[RPBE] trigonal PbAs2O6 [P-31m, no. 162], tin-on-arsenic substitution, 1 in 6: calculated maximum bandgap in the neighbourhood of the Fermi energy = 2.338 eV, calculated electronic gap between occupied and empty levels = 0.000 eV
[HSE06@PBE] SnGe4SiN8 [C2/m], neutral Si-on-Ge antisite (4-fold site), 28-atom cell: calculated maximum bandgap in the neighbourhood of the Fermi energy = 2.404 eV, calculated electronic gap between occupied and empty levels = 2.404 eV
[AM05] tetragonal BeLiAs [P4/nmm, no. 129]: calculated maximum bandgap in the neighbourhood of the Fermi energy = 0.991 eV, calculated electronic gap between occupied and empty levels = 0.991 eV
[PBEsol] monoclinic Al5P2As3 [Cm, no. 8], neutral aluminum vacancy (site 2 of 5), 30-atom cell (remark: doubtful: the moment doesn't fit the electron count, so bands are partly filled on this k-mesh): calculated maximum bandgap in the neighbourhood of the Fermi energy = 1.044 eV, calculated electronic gap between occupied and empty levels = 0.000 eV
[PBE] monoclinic ZnMg5O6 [P2/m, no. 10]: calculated maximum bandgap in the neighbourhood of the Fermi energy = 3.406 eV, calculated electronic gap between occupied and empty levels = 3.406 eV
[GFN1-xTB (tight binding)] WMoSe4 [P-6m2], neutral Mo-on-W antisite, 24-atom cell: calculated maximum bandgap in the neighbourhood of the Fermi energy = 1.133 eV, calculated electronic gap between occupied and empty levels = 1.133 eV [experimental value: Mo0.5W0.5Se2 (monolayer, P63/mmc): optical gap 1.65 eV (monolayer, 12 K, photoluminescence)]
[LDA] tetragonal ZnNaAs [P4/nmm, no. 129]: calculated maximum bandgap in the neighbourhood of the Fermi energy = 0.321 eV, calculated electronic gap between occupied and empty levels = 0.321 eV
[LDA] β-germanium nitride [P63/m, no. 176]: calculated maximum bandgap in the neighbourhood of the Fermi energy = 1.697 eV, calculated electronic gap between occupied and empty levels = 1.697 eV
[HSE06@PBE] monoclinic Sn4SSe7 [Pm, no. 6]: calculated maximum bandgap in the neighbourhood of the Fermi energy = 1.317 eV, calculated electronic gap between occupied and empty levels = 1.317 eV
[LDA] monoclinic GaInAl2P3As [Cm, no. 8], zinc-on-aluminum substitution (next to 2 As and 2 P), 1 in 12: calculated maximum bandgap in the neighbourhood of the Fermi energy = 0.961 eV, calculated electronic gap between occupied and empty levels = 0.000 eV
[vdW-DF-C09] trigonal Al2InScN4 [P3m1, no. 156], neutral nitrogen vacancy (next to 3 Al and 1 Sc), 32-atom cell: calculated maximum bandgap in the neighbourhood of the Fermi energy = 0.998 eV, calculated electronic gap between occupied and empty levels = 0.000 eV
[r²SCAN] tetragonal Ge5SiN8 [I-4, no. 82], neutral germanium vacancy (site 1 of 2), 28-atom cell: calculated maximum bandgap in the neighbourhood of the Fermi energy = 1.098 eV, calculated electronic gap between occupied and empty levels = 0.665 eV
[HSE06+D3(BJ)] SiO2 [C2], Al substituting for Si (site 2 of 4), 25% Al: calculated maximum bandgap in the neighbourhood of the Fermi energy = 6.089 eV, calculated electronic gap between occupied and empty levels = 0.186 eV, M_tot per cell = 1 μ_B, maximum spin magnetic moment on a single atom = 0.352 μ_B [experimental value: undoped SiO2 (amorphous, fused silica): band gap 9.0 eV (298 K)]
[HSE06@PBE] rhombohedral lithium aluminum disulfide [R3m, no. 160]: calculated maximum bandgap in the neighbourhood of the Fermi energy = 2.746 eV, calculated electronic gap between occupied and empty levels = 2.746 eV
[HSE06+D3(BJ)] rhombohedral Li2ClBr [R-3m, no. 166], neutral lithium vacancy, 28-atom cell: calculated maximum bandgap in the neighbourhood of the Fermi energy = 6.304 eV, calculated electronic gap between occupied and empty levels = 0.000 eV
[HSE06@PBE] β-beryllium oxide: calculated maximum bandgap in the neighbourhood of the Fermi energy = 9.056 eV, calculated electronic gap between occupied and empty levels = 9.056 eV [experimental value: BeO (P63mc): band gap 10.6 eV]
[LAK] H4NF Ih: calculated maximum bandgap in the neighbourhood of the Fermi energy = 6.215 eV, calculated electronic gap between occupied and empty levels = 6.215 eV
[PBEsol] rhombohedral GaInS3 [R32, no. 155]: calculated maximum bandgap in the neighbourhood of the Fermi energy = 0.380 eV, calculated electronic gap between occupied and empty levels = 0.380 eV [experimental value: GaInS3 (P61): band gap 2.73 eV (imaging spectroscopic ellipsometry)]
[PBE+D3(BJ)] trigonal Mo3WS4Se4 [P3m1, no. 156]: calculated maximum bandgap in the neighbourhood of the Fermi energy = 0.598 eV, calculated electronic gap between occupied and empty levels = 0.598 eV
[HSE06@PBE] orthorhombic Zn2Cd2S3Se [Pmm2, no. 25]: calculated maximum bandgap in the neighbourhood of the Fermi energy = 2.243 eV, calculated electronic gap between occupied and empty levels = 2.243 eV
[PBEsol] orthorhombic RbCsO2 [Imm2, no. 44], neutral rubidium vacancy, 32-atom cell (remark: doubtful: the moment doesn't fit the electron count, so bands are partly filled on this k-mesh): calculated maximum bandgap in the neighbourhood of the Fermi energy = 1.865 eV, calculated electronic gap between occupied and empty levels = 0.000 eV
[HSE06] tetragonal TaK2SbO6 [P4/mmm, no. 123], nitrogen-on-oxygen substitution (next to 1 Sb and 1 Ta), 16.7% N: calculated maximum bandgap in the neighbourhood of the Fermi energy = 0.625 eV, M_tot per cell = 1 μ_B, maximum spin magnetic moment on a single atom = 0.606 μ_B
[HSE06@PBE] Mg2SnSiN4 [Ama2], neutral Si-on-Sn antisite, 32-atom cell: calculated maximum bandgap in the neighbourhood of the Fermi energy = 2.094 eV, calculated electronic gap between occupied and empty levels = 2.094 eV
[LDA] rhombohedral MgPbSe2 [R-3m, no. 166], antimony-on-magnesium substitution, 1 in 7: calculated maximum bandgap in the neighbourhood of the Fermi energy = 0.412 eV, calculated electronic gap between occupied and empty levels = 0.000 eV